Calculated properties

[DFT-HSE06] BiGaO3 (Pcca), -2.4% [001] uniaxial strain: calculated band gap = 3.10 eV
[DFT-HSE06] ordered Mo0.75W0.25N (P-6m2): calculated band gap = 0.00 eV
[DFT-HSE06] HfCuIn (Immm): calculated band gap = 0.00 eV
[DFT-HSE06] V2MoCr (F-43m), +3% (001) biaxial strain: calculated band gap = 0.00 eV
[DFT-PBEsol] ZrGeO4 (I-4m2), on the lattice of ZrSnO4: calculated band gap = 2.20 eV
[DFT-PBEsol] Li4AuI2Cl (P2/m): calculated band gap = 1.53 eV
[DFT-PBEsol] hexagonal Ni3Sn, +2.4% [1-100] uniaxial strain: calculated band gap = 0.00 eV [observed: unstrained Ni3Sn (P63/mmc): band gap 0 eV (metallic, no gap)]
[HSE12s] ordered In0.4Al0.6P0.8As0.2 (R3m): calculated band gap = 1.29 eV
[DFT-HSE06] GeVTe3 (R-3), using the GeCrTe3 cell parameters (remark: doubtful): calculated band gap = 0.87 eV
[DFT-HSE06] ordered Sc0.75Ga0.25N (Pmmm), +1.6% (010) biaxial strain: calculated band gap = 1.59 eV
[SCAN] Li2ZnGeTe4 (I-42m): calculated band gap = 0.68 eV
[DFT (LDA)] P (P2/m): calculated band gap = 0.00 eV [observed: P (black phosphorus (orthorhombic), Cmce): band gap 0.33 eV (4.4 K, scanning tunneling spectroscopy)]